Within r2SCAN+rVV10, Hg7SnAs4I6 [P213] is found to have a shear modulus μ of 12 GPa and a Young's modulus of elasticity of 33 GPa.
Zn8I2O15 [P-31m] was studied in HSE, where its theoretical direct gap E_g^dir equals 2.14 eV and its theoretical E_g^SOC equals 1.97 eV.
In experiments on HfS2 (P-3m1), the band gap is 2.01 eV (CdI2-type layered hexagonal, single crystal, 300 K, optical absorption). 1T-HfS2 [P-3m1] was studied in HSE, where its theoretical direct gap E_g^dir equals 2.81 eV and its theoretical E_g^SOC equals 1.94 eV.
Within GGA-PBEsol, GeNb2O6 [C2/c] is found to have a theoretical direct gap E_g^dir of 2.08 eV.
The (100) surface of HfW2O8 [P213] (on: cation) was studied in r²SCAN, where its cation-site H2O adsorption energy equals -1.33 eV, its cation-site NH3 adsorption energy equals -1.53 eV and its relative energy of adsorption ΔE_ad(H2O) − ΔE_ad(NH3) at a surface metal or metalloid ion equals 0.20 eV.
Within r²SCAN, LaCrTeO6 [P-31c] is found to have a shear modulus μ of 59 GPa and a Young's modulus of elasticity of 157 GPa.
CuGaGe2P4 [I-4] was studied in HSE, where its theoretical direct gap E_g^dir equals 1.63 eV and its theoretical E_g^SOC equals 1.37 eV.
wurtzite lithium fluoride was studied in r²SCAN, where its magnetic moment per atom equals 0.00 Bohr magnetons per atom.
Y5Ni3 (010) [Cmcm] was studied in r²SCAN (remark: on (010), C next to Y, H to Ni), where its r2SCAN dissociative adsorption energy of CH4 (adjacent fragments) equals -1.03 eV.
Within r²SCAN, ZrAlSi (151) [Cmcm] is found to have a specific surface energy of 1.37 J/m².
KCu2PS4 [P3221] was studied in HSE, where its enthalpy of formation equals -0.62 eV/atom.
Within r²SCAN, the (010) surface of Ca13Pb2Ti15Tc2O48 [P1] is found to have a specific surface energy of 1.11 J/m².
Within r²SCAN, a neutral nitrogen vacancy defect (v(N)) in Sc5Zr5N4 [P-3m1] is found to have a net magnetic moment of the vacancy supercell relative to the pristine supercell of 0.00 μB.
AgSbSe [Pnma] was studied in r2SCAN+rVV10, where its magnetic moment per atom equals 0.00 Bohr magnetons per atom.
The (310) surface of B2 ScRu [Pm-3m] was studied in r²SCAN, where its electron work function equals 3.53 eV.
Within r²SCAN, CsSc8Te10 [Pmm2] is found to have a bulk modulus B_0 of 33 GPa.